Crystal & Space group & Case & Functional & Remark & Result & lab value \\
\hline
monoclinic Ge$_3$PbC$_4$ & Pm & - & GGA-PBEsol & - & mass per unit volume 6.684 g/cm^3; mean nearest-neighbour distance 1.858 Å; lattice parameter a 4.785 Å; unit-cell edge length b 2.855 Å; c-axis length 8.703 Å; β (conventional cell) 98.64 degrees & - \\
Mg4CdO5 & C2/m & - & r²SCAN & - & mass per unit volume 4.759 g/cm^3; mean nearest-neighbour distance 2.087 Å; lattice parameter a 10.14 Å; unit-cell edge length b 3.040 Å; c-axis length 7.533 Å; β (conventional cell) 119.5 degrees & - \\
orthorhombic ZnAu$_2$CaSr & Imm2 & under uniaxial strain of +2% in the [001] direction & r²SCAN & without LO-TO splitting & top zone-centre optical mode 159 cm^-1 & - \\
tetragonal Al$_2$SrS$_4$ & I422 & - & GGA-PBEsol & without LO-TO splitting & top zone-centre optical mode 508 cm^-1 & - \\
monoclinic ordered KI$_{0.5}$Br$_{1.5}$ & C2/m & - & HSE & - & average electron effective mass 0.78 m_0 & - \\
orthorhombic SnMgN$_2$ & - & - & r²SCAN & - & low-frequency dielectric constant 9.5 & - \\
trigonal SnTiHf$_2$C$_4$ & P3m1 & - & r²SCAN & - & V/N 15.1 Å^3/atom & - \\
cubic Al$_3$BN$_4$ & P-43m & at a pressure of 4.5 GPa & RS-DDH & - & computed minimum vertical band gap 5.174 eV & - \\
rhombohedral ordered AlP$_{0.25}$As$_{0.75}$ & R3m & at a pressure of 4 GPa & LC-ωPBE & - & computed minimum vertical band gap 7.910 eV & - \\
Mg2In3 & R-3m & - & r²SCAN & - & E$_f$ -0.09 eV per atom & - \\
trigonal Ga$_3$BN$_3$As & P3m1 & - & r²SCAN+SOC & - & computed band gap 0.00 eV & - \\
inverse perovskite InSc$_3$N & - & under uniaxial strain of -2% in the [111] direction & LDA & - & N(E) within ~0.2 eV of E$_F$ 0.434 states/eV per atom; strain energy 4.781 meV/atom; tension-positive uniaxial stress -4.526 GPa & - \\
rhombohedral NaSbSe$_2$ & R-3m & ε$_{biax}$ = -0.75% in the (11-20) plane & WC & - & computed band gap 0.52 eV & unstrained NaSbSe2 (Fm-3m): band gap 1.3 eV (298 K, approximate) \\
Y2ZrN3 & C2/m & - & GGA-PBEsol & - & N(E) within ~0.4 eV of E$_F$ 0.192 states/eV per atom; maximum phonon frequency at Γ (simulation cell) 564.1 cm^-1 & - \\
In4AlP4Sb & Imm2 & - & GGA-PBEsol & - & frequency of the lowest Γ-point optical mode (negative values denote imaginary frequencies) 34.58 cm^-1 & - \\
tetragonal HgTl$_2$SiSe$_4$ & I-42m & strained +3.6% in shear between [110] and [001] & r²SCAN & without LO-TO splitting & top zone-centre optical mode 396 cm^-1 & - \\
CaMg2Pt3 & P4/mmm & - & HSE & - & frequency of the lowest Γ-point optical mode (negative values denote imaginary frequencies) 61.62 cm^-1 & - \\
Ta2Ti3Ir & R-3m & - & GGA-PBEsol & - & elastic modulus C$_{33}$ 330.9 GPa; elastic modulus C$_{44}$ 94.61 GPa; Poisson's ratio ν$_H$ in the Hill approximation 0.315; longitudinal sound velocity v$_l$ (polycrystalline) 5.026 km s⁻¹; aggregate shear-wave velocity V$_S$ 2.612 km s⁻¹; elastic Debye temperature θ$_D$ 343.7 K & - \\
B2 AlRh & - & ε$_{biax}$ = -2% in the (111) plane & HSE & - & N(E) within ~0.2 eV of E$_F$ 0.167 states/eV per atom; avg. Fermi velocity v$_F$ 8.022 10⁵ m/s; strain energy 13.87 meV/atom; average in-plane stress (σ$_{xx}$ + σ$_{yy}$)/2 (tensile > 0) -8.848 GPa & - \\
trigonal Ga$_4$InBP$_6$ & P3m1 & - & r²SCAN+D3(BJ) & - & V/N 19.4 Å^3/atom & - \\
hexagonal SnPtY & P6$_3$mc & - & HISS+SOC & - & computed band gap 0.00 eV & - \\
cubic AlNi$_2$Ti & Fm-3m & - & rVV10 & - & frequency of the lowest Γ-point optical mode (negative values denote imaginary frequencies) 124.4 cm^-1 & - \\
monoclinic Al$_3$Cu & P2$_1$/m & - & r²SCAN & - & electron-phonon interaction constant lambda 0.348; electronic mean free path at T = 300 K 16.52 nm & - \\
rhombohedral VS$_2$ & R-3m & ε$_{biax}$ = -0.8% in the (0001) plane & LDA & - & N(E) within ~0.2 eV of E$_F$ 0.719 states/eV per atom; avg. Fermi velocity v$_F$ 3.134 10⁵ m/s; largest single-site spin moment (m$_{max}$) 0.000 μB; strain energy 1.347 meV/atom; average in-plane stress (σ$_{xx}$ + σ$_{yy}$)/2 (tensile > 0) -1.807 GPa & - \\
cubic Mg$_2$Si & Fm-3m & +2% biaxial strain parallel to (111), zero out-of-plane strain & r²SCAN0 & - & computed band gap 1.29 eV & unstrained Mg2Si (Fm-3m): band gap 0.77 eV (extrapolated to 0 K) \\
rhombohedral ordered Sc$_{0.5}$Al$_{0.5}$N & R3m & at a pressure of 8 GPa & r²SCAN & - & relative volume variation -4.250 % & - \\
tetragonal GaBiO$_2$S & P4mm & - & MACE-MPA-0 (machine-learned potential) & - & incompressibility 100 GPa & - \\
tetragonal AgLaTe & P4/nmm & under uniaxial strain of +1.5% in the [100] direction & HISS & - & V/N 30.1 Å^3/atom & - \\
Al3P2As & Pmn21 & - & GGA-PBEsol & - & longitudinal sound velocity v$_l$ (polycrystalline) 7.028 km s⁻¹; aggregate shear-wave velocity V$_S$ 3.926 km s⁻¹; elastic Debye temperature θ$_D$ 469.8 K & - \\
monoclinic WCaBa$_2$O$_6$ & C2/m & under uniaxial strain of +1% in the [001] direction & GGA-PBEsol & - & low-frequency dielectric constant 27.8 & - \\
orthorhombic BeHF & I2$_1$2$_1$2$_1$ & - & optPBE-vdW & - & V/N 10.5 Å^3/atom & - \\
orthorhombic Al$_3$BP$_3$Sb & Amm2 & - & AM05 & doubtful & average high-frequency dielectric constant 9.978; long-wavelength refractive index n$_∞$ averaged over polarisation directions 3.159 & - \\